PBEsol predicts that CoNi4Si10 (space group Immm, orthorhombic) has a longest Ni–neighbour distance in the first coordination sphere of 2.345 Å.
PBE gives Be3TlPBi2 (space group P-6m2) a N(E) within ~0.2 eV of EF of 0.361 states/eV per atom.
PBEsol gives Al2COTi4 (space group P-3m1, trigonal) a density of states at the Fermi energy of 0.390 states/eV per atom.
PBE predicts that 2H-AgInO2 (space group P63/mmc) (-1% biaxial strain in the (0001) plane) (remark: without LO-TO splitting) has a maximum zone-center phonon frequency (no LO-TO splitting) of 609 cm-1. Measurements on unstrained AgInO2 (3-layer polytype, R-3m) find a highest zone-centre phonon of 614 cm⁻¹ (powder, Raman).
PBEsol predicts that a 2D sheet of HfSSeSn2Te4 has a N(E) within ~0.2 eV of EF of 0.235 states/eV per atom.
PBE gives FeGa2LaO6 (space group I-42m, tetragonal) a magnetic moment of 0.5 Bohr magnetons per atom.
LDA gives BiTe (space group Fm-3m, cubic) ((110) biaxial strain, ε = +1%) a mean atomic volume of 33 Å³/atom. Experimentally, unstrained BiTe (Fm-3m) has a volume of 33.85 Å³/atom (diffraction).
PBEsol predicts that FNa2P (space group P3, trigonal) (uniaxial ε_[0001] = +1.5%, ε⊥ = 0) has a N(E) within ~0.4 eV of EF of 0.390 states/eV per atom, a strain energy per atom of 0.592 meV/atom and a uniaxial stress (tension positive) of 0.877 GPa.
HSE06 gives ordered InP0.5As0.5 (space group P-4m2, tetragonal) (sheared by +4.5% between the [001] and [100] axes) (remark: doubtful: the step to a band edge, which was taken from another method's bands, may not hold here) a theoretical Eg of 0.5 eV.
PBE predicts that AlEu2Hg (space group Fm-3m, cubic) has a magnetic moment of 3.5 Bohr magnetons per atom.
PBE gives tetragonal HfO2 a mean atomic volume of 11 Å³/atom. As measured, HfO2 (P21/c) has a volume of 11.53 Å³/atom (diffraction).
r2SCAN+D3(BJ) predicts that PtSe4Zr (space group P2/m, monoclinic) (P = 1 GPa) has a lattice constant a of 5.950 Å, a lattice parameter b of 3.748 Å, a lattice parameter c of 6.117 Å, a ρ_calc of 7.336 g/cc, a ⟨dNN⟩ of 2.569 Å and a minimum first-shell distance around Se of 2.537 Å.
PBE predicts that BiHf2KO6 (space group Amm2, orthorhombic) ((001) biaxial strain, ε = +3%) has a mean atomic volume of 15 Å³/atom.
PBE+D3 gives ordered Cd0.5Zn0.5Te (space group Pmn2_1, orthorhombic) ((001) biaxial strain, ε = -1%) a strain energy per atom of 1.682 meV/atom and a half-trace of the in-plane stress tensor (compression negative) of -0.874 GPa.
PBE gives F4GaLi (space group P-43m, cubic) a lowest optical phonon frequency at Γ (imaginary shown as negative) of 127.4 cm-1.
PBE gives SnIn2 (space group Fm-3m) a theoretical Eg of 0.0 eV.